compound & symmetry & system & lab value & theory & remark & result \\
\hline
Mo(110) slab & - & slab thickness = 15.4 Å & Mo (Im-3m): mean surface energy = 3 J/m² & spline MEAM (force field) & - & surface energy σ 2.6 J/m2 \\
HfZrS2Se2 & Pm & neutral Hf interstitial, 24-atom cell, from the pure elements & - & PBE+D3(BJ) & - & formation energy -1.5 eV \\
CdInAlO4 & R3m & - & - & GGA-PBEsol & - & reciprocal of the direction-averaged inverse hole effective mass 2.793 mₑ \\
ordered MgSn$_{0.5}$Si$_{0.5}$N$_2$ & I$\bar{4}$, No. 82 & Cu$_{Mg}$ defect (site 1 of 2), 1/8 substitution & - & BLYP & doubtful & net μ$_{spin}$ per cell 0.111 μB; maximum local spin moment 0.053 μB \\
InAlNSb & R3m, No. 160 & - & - & GGA-PBEsol & - & electronic density of states near the Fermi level (within about 0.2 eV) 0.251 states/eV per atom \\
ScInAl$_2$Zn$_2$O$_8$ & Pm, No. 6 & - & - & SevenNet-l3i5 (machine-learned potential) & - & ΔE$_f$ -2.4 eV/atom \\
ordered Sn$_{0.25}$Si$_{0.25}$Ge$_{0.5}$ & Cm, No. 8 & - & - & LDA & - & ΔE$_f$ 0.1 eV/atom \\
CsCl-type YCu & - & - & C11 = 113.4 GPa (300 K, experiment quoted from Morris et al. 2004), C12 = 48.4 GPa (300 K, experiment quoted from Morris et al. 2004), C44 = 31.9 GPa & GGA-PBEsol & - & electronic density of states near the Fermi level (within about 0.4 eV) 0.704 states/eV per atom; isotropic shear modulus μ (Hill approximation) 36.67 GPa; Young's modulus (Voigt–Reuss–Hill average) 95.20 GPa; elastic stiffness c11 122.2 GPa; elastic stiffness c12 56.80 GPa; elastic stiffness c44 39.60 GPa \\
orthorhombic MgSiN$_2$ & - & V$_{N}$ (q = 0) defect (site 1 of 2), 32 atoms per supercell, pure elements as reference & - & GGA-PBE & - & formation energy 5.3 eV \\
PbSnS$_2$ & Amm2, No. 38 & - & - & GGA-PBEsol & - & volume 24 Å^3/atom \\
ordered Sc$_2$Se$_{0.5}$Te$_{2.5}$ & Cm, No. 8 & - & - & rev-vdW-DF2 & - & avg. interlayer spacing 9.915 Å \\
demicheleite-(I) (BiSI) & Pnma, No. 62 & (010) face, slab thickness = 6.3 Å & BiSI (Pnma): ionisation energy = 6.1 eV (approximate, BiOI contamination on sample surface) & GGA-PBEsol & - & ionization potential (IP) 5.5 eV \\
MnCoNi$_2$(110) slab & Pmmm, No. 47 & slab thickness = 3.9 Å & - & LDA & not the ground state; doubtful & magnetic moment 1.5 μB per atom \\
WNbSi$_4$ & - & (001) film, approx. thickness 12 Å, Ge instead of the outermost Si & - & GGA-PBEsol & - & mean nearest-neighbor separation 2.600 Å; vertical height h between the lowest and highest atoms 10.71 Å; nearest-neighbor distance between a substituted site and the rest of the film 2.609 Å \\
GeSc$_2$Se$_2$Te$_2$(100) slab & Imm2, No. 44 & slab thickness = 5.6 Å & - & GGA-PBE & - & calculated smallest valence-to-conduction band gap at the same k-point 1.137 eV \\
ordered Zn$_{0.5}$Cd$_{0.5}$Ge$_{0.5}$Si$_{0.5}$O$_3$ & R3, No. 146 & - & - & GGA-PBEsol & - & incompressibility 168 GPa \\